Simulation summary

orthorhombic TcFe₄ in Fmmm, orthorhombic, (110) surface plane | r2SCAN | surface energy: 2.6 J/m²
A15 Mo₃Ir, (100) surface plane | PBEsol | surface energy: 3.2 J/m²
tetragonal LaVO4 in I41/amd | r2SCAN | hole self-trapping energy: 0.40 eV | single-particle level of the hole polaron measured from the VBM: 0.99 eV
Be2TeSe in I-42d | r2SCAN (remark: another defect is cheaper) | formation energy of the most stable exchange antisite pair: 9.15 eV
CrO(PO4) in P4/n | r2SCAN+U+rVV10 | crystal density: 3.55 g/cc | E_compound − E_competing phases: 37 meV/atom
hexagonal Ti₂NiAl₃ in P6₃/mmc, hexagonal, (112̄0) surface plane | r2SCAN | surface energy: 2.0 J/m²
tetragonal Cs₃Ta(O₂)₄ (cesium tetraperoxotantalate(V)) in I4̄2m, tetragonal | r2SCAN+rVV10 | area fraction of {001} facets in the Wulff shape: 4.8 %
trigonal Sr₂₄Hf₅SbO₃₆ in P3̄, trigonal, (112̄0) surface plane | r2SCAN | surface energy: 0.8 J/m²
orthorhombic Ba₂SiS₄ (barium orthothiosilicate) in Pnma, orthorhombic | r2SCAN | K_0: 38 GPa
monoclinic NbPd₂Te₃ in P2₁/m, monoclinic | r2SCAN+rVV10 | K_0: 38 GPa
CaWO4 in I41/a | AFQMC on the volume (with the RPA's size correction) | AFQMC equilibrium volume: 12.96 Å3/atom | volume correction ΔV/V from AFQMC: 1.4 %; vs expt.: volume 13.03 Å³/atom (diffraction)
Mg2InSbN4 in Pmn21, interstitial H | the study of a defect (r2SCAN, against HSE06's band edges) | ΔE_f of the defect at midgap under optimal growth conditions for its formation: 0.33 eV
TlNiF6 in R-3 | r2SCAN+rVV10 | V/N: 13 Å3/atom
orthorhombic IrSe₂ (iridium(IV) selenide) in Pnma, orthorhombic | r2SCAN | G-modulus: 64 GPa | E: 161 GPa
tetragonal Cu₃SbTe₄ in I4̄2m, tetragonal | r2SCAN | K_0: 54 GPa
orthorhombic LiHgAsO₄ in Cmcm, orthorhombic, neutral oxygen vacancy, under oxygen-rich conditions | r2SCAN | E_f: 2.0 eV
tetragonal NaLiS in P4/nmm, tetragonal | TDDFT on the F centre (PBE0, in an embedded cluster) | average TD-DFT excitation energy of the F-center absorption band: 2.93 eV | TDDFT transition energy of the lowest F-center sub-band: 2.69 eV | F-band splitting from TDDFT: 0.35 eV
CsCl-type ruthenium monosilicide | r2SCAN | crystal density: 8.67 g/cc | E_compound − E_competing phases: 10 meV/atom | cohesive energy: 6.13 eV per atom | total density of states (TDOS) at E_F: 0.12 per eV per atom; vs expt.: density 8.5 g/cm³ (β, B2)
monoclinic Ba₃MoO₆ in P2₁/c, monoclinic | r2SCANh | V/N: 17 Å3/atom
Cd2Ta2O7 in Fd-3m, interstitial Li | a hydrogen-like model (on r2SCAN's band mass) (remark: a hydrogen-like estimate) | depth of the donor charge transition level from the CBM: 0.00 eV | trap depth of the deepest defect level, relative to the nearest band edge: 0.00 eV
tetragonal In₂TeSe₄ in I4/m, tetragonal | r2SCAN+rVV10 | G-modulus: 18 GPa | E: 44 GPa
hexagonal HoNiAl in P6̄2m, hexagonal, (202̄1) surface plane, spin polarisation off | r2SCAN | surface energy: 1.5 J/m²
tetragonal CuBe₂GaTe₄ in I4̄, tetragonal | the study of doping limits (r2SCAN+rVV10, against HSE06's band edges) | E_pin(p-type) − E_VBM: 0.02 eV | E_C − E_F at the n-type doping limit: 0.63 eV | doping limit (lesser of n-type and p-type): 0.02 eV
monoclinic Zn(NO₃)₂·2H₂O in P2₁/c, monoclinic | r2SCAN+D4 | calculated bandgap: 3.9 eV
monoclinic CdIn₄Sb₄Se in Cm, monoclinic | HSE06+D3 | magnetic moment per atom: 0.0 Bohr magnetons per atom
monoclinic LaMoO₄ in P2₁/c, monoclinic | HSE06 | V/N: 13 Å3/atom
cubic Pa₁₅GeN₁₆ in Im3̄m, cubic | PBEsol | calculated bandgap: 0.0 eV
Cu2ZnSiTeSe3 in P1, (011) surface | r2SCAN | surface energy: 0.4 J/m²
TlBrF in Pm | HSE06+D3 | calculated smallest direct gap: 3.12 eV | calculated E_gap with SO coupling: 2.84 eV | crystal density: 6.58 g/cc | E_compound − E_competing phases: 24 meV/atom
orthorhombic FeNi₄ in Cmmm, orthorhombic, elements: metals | r2SCAN | formation energy of the most stable exchange antisite pair: 0.37 eV
cubic Sc₃₂GaSb₃₁ in Im3̄m, cubic, spin polarisation off | r2SCAN | crystal density: 5.78 g/cc | cohesive energy: 3.96 eV per atom | total density of states (TDOS) at E_F: 0.889 per eV per atom
Co2Ge3Se3 in R-3, no spin | r2SCAN+rVV10 | V/N: 18 Å3/atom; vs expt.: Co2Ge3Se3 (R3): volume 17.86 Å³/atom (diffraction)